Simulation summary

| formula | symmetry | case | theory | remark | result | lab value |
|---|---|---|---|---|---|---|
| Ta<sub>5</sub>N<sub>6</sub> | No. 193 | -2% biaxial strain in the (0001) plane | DFT-PBEsol | - | density of states N(E) averaged over approximately E<sub>F</sub> ± 0.4 eV 0.266 states/eV per atom; strain-induced change in total energy 18.20 meV per atom; average in-plane stress (tensile positive) -13.72 GPa | - |
| K<sub>2</sub>AgTlF<sub>6</sub> | No. 225 | - | PET-OMat-S (machine-learned potential) | - | volume per atom 19 A^3/atom | - |
| BaPbZr<sub>2</sub>O<sub>6</sub> | No. 123 | - | DFT-r2SCAN | - | calculated E<sub>g</sub> 3.8 eV | - |
| Cs<sub>2</sub>SeBr<sub>6</sub> | No. 225 | - | r2SCAN+D3(BJ)-ATM | without LO-TO splitting | highest-frequency Γ mode without LO–TO splitting 212 cm-1 | - |
| HfTiAg | No. 107 | +0.5% biaxial strain in the (100) plane | DFT-PBEsol | - | c 11.64 Å; ρ<sub>calc</sub> 10.11 g/cm³; mean nearest-neighbor separation 2.853 Å; distance from silver to the closest atom in its first coordination shell 2.831 Å; distance from Ag to its farthest first-shell neighbor 3.086 Å; lattice strain perpendicular to the (100) planes -0.451 % | - |
| TaVMoO8 | Cm | at 2.5 GPa | DFT-PBEsol | - | volume per atom 13 A^3/atom | - |
| GaVC2 | R3m | - | MACE-MPA-0 (machine-learned potential) | - | modulus of rigidity (Hill average) 59.88 GPa; Young's modulus E in the Hill approximation 160.0 GPa; C<sub>11</sub> 271.4 GPa; C<sub>12</sub> 126.1 GPa; C<sub>13</sub> 98.51 GPa; C<sub>33</sub> 278.2 GPa | - |
| 2H-WS<sub>2</sub> | No. 194 | - | DFT (LDA) | - | volume per atom 17 A^3/atom | volume 17.68 Å³/atom (diffraction) |
| GeBiSbTe4 | R3m | +2.4% [1-100] uniaxial strain | rev-vdW-DF2 | - | strain-induced change in total energy 2.751 meV per atom; uniaxial stress (+ tensile, − compressive) 1.171 GPa | - |
| In2NAs | R3m | - | DFT-PBE | doubtful | average band velocity magnitude at E<sub>F</sub> 3.627 10⁵ m/s | - |
| w-BN | P63mc | +1% uniaxial strain along [1-100] | DFT (LDA) | - | average transverse strain -0.097 % | - |
| V<sub>3</sub>Al<sub>2</sub>N | No. 213 | +3% biaxial strain in the (001) plane | LAK | - | density of states N(E) averaged over approximately E<sub>F</sub> ± 0.4 eV 0.560 states/eV per atom | - |
| PbSnSTe | No. 10 | - | MACE-MPA-0 (machine-learned potential) | - | volume per atom 30 A^3/atom | - |
| SnSiO4 | Cmmm | +1.5% biaxial strain in the (001) plane | PET-OMat-S (machine-learned potential) | - | strain-induced change in total energy 5.024 meV per atom; average in-plane stress (tensile positive) 5.131 GPa | - |
| ScGe<sub>2</sub>GaSe<sub>5</sub> | No. 156 | - | DFT-PBEsol | doubtful | density of states N(E) averaged over approximately E<sub>F</sub> ± 0.2 eV 0.091 states/eV per atom | - |
| SbVSe<sub>4</sub> | - | 2D form, -1.6% uniaxial strain in its plane, at right angles to a shortest lattice vector | DFT-PBEsol | - | net magnetic moment μ 0.0 Bohr magnetons per atom | - |
| PdSe2 | Pbca | - | SCAN | - | density of states N(E) averaged over approximately E<sub>F</sub> ± 0.4 eV 0.557 states/eV per atom | - |
| Li<sub>2</sub>AuAgSn<sub>2</sub> | No. 187 | - | rSCAN | - | density of states N(E) averaged over approximately E<sub>F</sub> ± 0.2 eV 0.252 states/eV per atom | - |
| GeSiCSn | No. 25 | - | RPBE | - | volume per atom 20 A^3/atom | - |
| ordered Sn<sub>0.25</sub>Si<sub>0.25</sub>Ge<sub>0.5</sub> | No. 160 | - | PET-MAD-S 1.6 (machine-learned potential) | - | volume per atom 25 A^3/atom | - |
| ZrSi<sub>2</sub>CGe<sub>2</sub> | No. 156 | - | PET-OMat-S (machine-learned potential) | - | formation energy per atom 0.1 eV atom⁻¹ | - |
| SnCSi2O8 | C2 | -1.5% biaxial strain in the (001) plane | DFT-PBE | - | calculated min. direct gap 2.910 eV | - |
| Zn2HfSnO6 | R3 | -0.5% uniaxial strain along [11-20] | SevenNet-l3i5+D3(BJ) (machine-learned potential) | - | volume per atom 12 A^3/atom | - |
| Bi4Ti3O12 | C2/m | +1.6% biaxial strain in the (001) plane, other dimensions held | PET-OMat-S (machine-learned potential) | - | strain-induced change in total energy 4.427 meV per atom; average in-plane stress (tensile positive) 3.085 GPa | - |